{"formula": "TeSe11", "sg": "C2", "xc": "r2SCAN+D3(BJ)", "calculated band-gap energy [eV]": 1.0}
{"formula": "MnP-type WP", "sg": "Pnma", "case": "(001) surface, 9.3 Å film", "xc": "vdW-DF-cx", "DOS within ~0.2 eV of EF [states/eV per atom]": 0.586}
{"formula": "Al2GaAsSb2", "sg": "P1, no. 1", "case": "Va_Al× (site 1 of 4), 24 atoms per supercell, pure elements as reference", "xc": "r2SCAN", "remark": "doubtful: it includes the strain energy of another functional's geometry", "E_f [eV]": 2.8}
{"formula": "Mn2CsP2", "sg": "I4/mmm, no. 139", "xc": "PBEsol", "DOS within ~0.2 eV of EF [states/eV per atom]": 0.673, "spin polarization near EF [%]": -68.05, "maximum site-projected spin moment [μ_B]": 1.858, "experimental value": "ordered moment = 2.94 μB (for Mn, 3.5 K, neutron powder diffraction)"}
{"formula": "fcc copper", "case": "(111) surface plane, film thickness 22.7 Å", "xc": "PBEsol", "DOS within ~0.2 eV of EF [states/eV per atom]": 0.312}
{"formula": "Al2GaYN4", "sg": "P3m1, no. 156", "case": "Va_N× (next to 3 Al and 1 Ga), 32 atoms per supercell, pure elements as reference", "xc": "LDA", "remark": "doubtful: it includes the strain energy of another functional's geometry", "E_f [eV]": 5.2}
{"formula": "silver", "case": "(001) film, approx. thickness 8 Å, Pd instead of the outermost Ag", "xc": "PBEsol", "mean NN distance [Å]": 2.762, "height difference Δz between the highest and lowest atoms [Å]": 5.760, "first-neighbor distance from a substitutional site to the film's host atoms [Å]": 2.762}
{"formula": "Sn2Ge3", "sg": "Cm, no. 8", "case": "Sb_Ge (site 5 of 6), 16.7% Sb substitution", "xc": "r2SCAN+rVV10", "remark": "doubtful", "DOS within ~0.4 eV of EF [states/eV per atom]": 0.282}